DFT results

Formula & Space group & System & Method & Remark & Result & observed \\
\hline
InGaAlN3 & Cm & - & HSE06 & - & calculated smallest direct gap 2.433 eV & - \\
InGaPAs & P3m1 & - & PBEsol & - & calculated smallest direct gap 0.263 eV & - \\
CaBeSi2N4 & I-4 & - & PBEsol+U & - & calculated smallest direct gap 3.221 eV & - \\
K2HgSnSe4 & I-42m & -1.5% isotropic strain within the (001) plane & PBEsol+D3(BJ) & - & calculated smallest direct gap 1.587 eV & - \\
emplectite (CuBiS2) & - & P = 4.5 GPa & HSE06 & - & calculated smallest direct gap 1.563 eV & CuBiS2 (Pnma) at ambient pressure: band gap 1.65 eV \\
MgZn2O3 & I4/mmm & +1.5% isotropic strain within the (001) plane & DD-RSH-CAM & - & calculated smallest direct gap 5.417 eV & MgZn2O3 (alloy, P63mc): band gap 3.99 eV (film, optical transmission) \\
NiAs-type MgTe & P63/mmc & +1% biaxial strain in the (0001) plane & HSE06 & - & calculated smallest direct gap 2.451 eV & unstrained MgTe (F-43m): band gap 3.6 eV \\
CsKRb2Li4Te4 & I4mm & -0.75% isotropic strain within the (001) plane & HSE06 & - & calculated smallest direct gap 3.124 eV & - \\
chalcopyrite cadmium tin diphosphide & - & +4.5% [110]/[001] shear strain & LDA+SOC & doubtful: the gap is so narrow that the bands may be crossed or inverted & calculated smallest direct gap 0.086 eV & unstrained CdSnP2 (I-42d): band gap 1.23 eV (77 K, direct, A transition, photoluminescence) \\
Sr2HfS4 & I4/mmm & - & HSE06 & - & calculated smallest direct gap 1.691 eV & - \\
Si3GeC6 & Cm & +0.75% biaxial strain in the (100) plane & HSE06 & - & calculated smallest direct gap 1.943 eV; energy relative to the unstrained cell 1.831 meV/atom; mean in-plane stress, positive in tension 3.843 GPa & - \\
Li2LaYTe4 & P2/m & - & HSE06 & - & calculated smallest direct gap 1.669 eV & - \\